{"formula": "MgO2Zn", "sg": "Pmn2_1, #31", "case": "(100)-oriented surface, 9.8-Å-thick slab", "xc": "HSE06@PBE", "calculated smallest direct gap [eV]": 3.910, "observed": "MgO2Zn (alloy, P63mc): band gap 4.5 eV (film)"}
{"formula": "PtS", "sg": "P4_2/mmc, #131", "case": "(101)-oriented surface, 15.3-Å-thick slab", "xc": "RPBE", "calculated smallest direct gap [eV]": 0.411, "observed": "bulk PtS (tetragonal, B17, P42/mmc): optical gap 0.8 eV (polycrystal)"}
{"formula": "HfO3TeZr", "sg": "Pmm2, #25", "xc": "DFT-LDA", "calculated smallest direct gap [eV]": 1.291}
{"formula": "chalcopyrite AsGa2P", "sg": "I-42d, #122", "case": "(110)-oriented surface, 13.7-Å-thick slab", "xc": "DFT (PBEsol)", "calculated smallest direct gap [eV]": 1.127, "observed": "GaP0.5As0.5 (alloy, F-43m): smallest direct gap 2.04 eV (polycrystal, 1e+17 carriers per cm³, 300 K, electroreflectance)"}
{"formula": "cotunnite (Cl2Pb)", "sg": "Pnma, #62", "case": "(010)-oriented surface, 6.7-Å-thick slab", "xc": "r2SCAN meta-GGA", "calculated smallest direct gap [eV]": 3.246, "observed": "bulk Cl2Pb (orthorhombic, Pnma): band gap 4.88 eV (298 K)"}
{"formula": "zinc-blende CuCl", "sg": "F-43m", "xc": "HSE06 hybrid DFT", "calculated smallest direct gap [eV]": 2.434, "observed": "band gap 3.4 eV"}
{"formula": "zinc-blende GeSi", "case": "(110)-oriented surface, d_slab = 5.9 Å, hydrogen termination", "xc": "DFT (PBE)", "calculated smallest direct gap [eV]": 1.548}
{"formula": "SrCdF4", "sg": "R-3m", "case": "(11-20) surface, 7.9 Å film", "xc": "HSEsol", "calculated smallest direct gap [eV]": 6.326}